strained cells' stresses (r²SCAN) predicts that CdV2O6 (Pbcn) has a longitudinal modulus, as AMSET was given it of 197 GPa.
Boltzmann equation in r²SCAN+U+rVV10, with Cr's mass set to 96 gives CrBr3 (P63/mcm) (temperature: 300, mass of: Cr, mass: 96.0) (remark: without scattering by spins) a lattice thermal conductivity along b at 300 K by the Boltzmann equation in r2SCAN+U, with one element's mass changed of 0.74 W/(m K) and a lattice thermal conductivity along c at 300 K by the Boltzmann equation in r2SCAN+U, with one element's mass changed of 15.06 W/(m K).
DFT-r2SCAN predicts that Cu3POSe3 (Cm) has an electron-phonon coupling λ with 0.1 holes per atom in r2SCAN of 0.37, a logarithmic mean energy of the phonons that couple with 0.1 holes per atom in r2SCAN of 10.3 meV, a superconducting temperature by anisotropic theory with 0.1 holes per atom in r2SCAN of 0.3 K and a superconducting temperature with 0.1 holes per atom in r2SCAN of 0.3 K.
r²SCAN0 gives forsterite (Mg<sub>2</sub>SiO<sub>4</sub>) a volume of 10.1 Å³/atom. When it is measured, the volume is 10.34 Å³/atom (diffraction).
DFT-r2SCAN predicts that Cu4AuAl (C2/m) has a volume of 12.9 Å³/atom.
DFT-HSE06 gives MgSn<sub>2</sub>O<sub>5</sub> (Cmcm) a calculated least direct gap of 3.84 eV, a calculated band gap with spin-orbit coupling of 3.67 eV, a density of 5.49 g/cm³ and an energy above competing phases of 46 meV/atom.
DFT-r2SCAN predicts that monoclinic V<sub>6</sub>C<sub>5</sub> (C2/m) has a magnetic moment of 0.00 μB/atom.
r²SCAN+rVV10 gives the (100) surface of Nd4Sb3 (I-43d) a surface energy of 1.08 J/m2.
DD-r²SCANH with spin-orbit coupling predicts that BaMg2O3 (Immm) has a calculated band gap of 6.05 eV.
DFT-HSE06 predicts that BaPdS<sub>2</sub> (Cmcm) has a calculated least direct gap of 1.50 eV, a density of 4.93 g/cm³ and an energy above competing phases of -4 meV/atom.
the Boltzmann equation for a metal (on r²SCAN's electron-phonon coupling, with PBEsol's spin-orbit correction) gives LaSn<sub>2</sub> (Cmmm) a mean free path of electrons at 300 K in r2SCAN, with any correction for spin-orbit coupling of 5.0 nm, a phonon-limited resistivity at 300 K of 43.50 μΩ cm, a resistivity at 300 K of a square wire 8 nm wide in r2SCAN, with any correction for spin-orbit coupling of 50.2 μΩ cm, a Drude lifetime of the electrons at 300 K in r2SCAN, with any correction for spin-orbit coupling of 7.3 fs, a ratio of the highest to the lowest resistivity by direction in r2SCAN, with any correction for spin-orbit coupling of 1.99 and a phonon-limited resistivity at 300 K along the best direction in r2SCAN, with any correction for spin-orbit coupling of 32.50 μΩ cm.
r²SCAN+U gives LiLa<sub>2</sub>MoO<sub>6</sub> (P2<sub>1</sub>/c) a Debye mean of the sound speeds of 3.17 km/s, a highest sound speed in any direction of 5.91 km/s, a lowest sound speed in any direction of 2.28 km/s, an acoustic impedance of a polycrystal of 32.7 MRayl and a least lattice thermal conductivity at 300 K by Cahill's model of 1.00 W/(m K).